First-principles data

Formula & Symmetry & Case & Method & Remark & Result & experiment \\
\hline
SrBi$_{2}$O$_{4}$ & C2/m & - & optB88-vdW & - & calculated minimum direct band gap 2.782 eV & - \\
Bi$_{2}$Te$_{2}$Se & Immm & - & PBEsol+D3(BJ) & doubtful: the gap is so narrow that the bands may be crossed or inverted & calculated VBM–CBM gap 0.0 eV & Bi2Te2Se (R-3m): band gap 0.3 eV (n-type) \\
GaAl$_{3}$P$_{3}$Sb & P3m1 & - & GGA-PBEsol & - & second-order elastic constant C$_{44}$ 30.99 GPa; polycrystalline Poisson's ratio ν (Hill average) 0.285; Vickers hardness H$_{V}$ from an empirical formula 5.581 GPa; polycrystalline longitudinal elastic wave velocity v$_{l}$ 6.017 km/s; v$_{t}$ (polycrystal) 3.299 km/s; Debye temperature from elastic wave velocities 388.9 K & - \\
CaZn$_{3}$SeTe$_{3}$ & R3m & under biaxial strain of +1.6% in the (0001) plane & HSE06 hybrid DFT & - & calculated minimum direct band gap 2.172 eV & - \\
Ca$_{2}$Ir$_{2}$GaSi & P4mm & - & r²SCAN+rVV10 & - & near-Fermi-level density of states (DOS, window half-width ≈ 0.4 eV) 0.390 states/eV per atom & - \\
AsSeCl & P3m1 & (0001)-plane biaxial strain: +3%, cell clamped out of plane & DFT-LDA & without LO-TO splitting & highest-frequency Γ mode without LO–TO splitting 262 cm-1 & - \\
TaPdSi & Pnma & - & PET-OMAD-S (machine-learned potential) & - & bulk modulus K 203 GPa & - \\
Cd$_{5}$S$_{2}$Se$_{3}$ & R$\bar{3}$m & - & BLYP & doubtful: it includes the strain energy of another functional's geometry & E$_{form}$ -0.4 eV/atom & - \\
Sr$_{3}$CaSe$_{8}$ & P2 & - & OFR2 & - & harmonic mean of the directional hole effective masses 1.010 m₀; ΔE$_{mix}$ vs. C2/c SrSe$_{2}$ and C2/c CaSe$_{2}$ 3.503 meV/atom & - \\
K3CuO2 & Ibam & - & r²SCAN+D3(BJ) & - & E$_{form}$ -1.1 eV/atom & - \\
Hf$_{2}$TiS$_{4}$Se$_{2}$ & P3m1 & same cell size and shape as Hf$_{2}$SnS$_{4}$Se$_{2}$ & r²SCAN+D3(BJ) & - & calculated VBM–CBM gap 0.6 eV & - \\
Ta$_{4}$NiCo & I422 & ε_[001] = +1%, uniaxial & BEEF-vdW & - & volume 16 Å³ per atom & - \\
YCoIn$_{5}$ & P4/mmm & - & GGA-PBEsol & - & basal-plane resistivity due to electron-phonon scattering at 300 K 10.65 μΩ·cm; phonon resistivity ρ$_{ph}$ parallel to c at T = 300 K 18.84 μΩ·cm; λ$_{e}$-ph 0.205; electron mean free path at 300 K 15.23 nm & - \\
CS$_{14}$ & R$\bar{3}$m & at 3 GPa & vdW-DF-cx & - & volume 21 Å³ per atom & CS14 (R-3m) at ambient pressure: volume 25.30 Å³/atom (diffraction) \\
CaZrPt2 & P4/mmm & - & SevenNet-l3i5 (machine-learned potential) & - & volume 21 Å³ per atom & - \\
Zr$_{4}$SnC$_{2}$Se & P$\bar{6}$m2 & - & r2SCAN meta-GGA & - & electrical resistivity at 300 K 29 μΩ·cm & - \\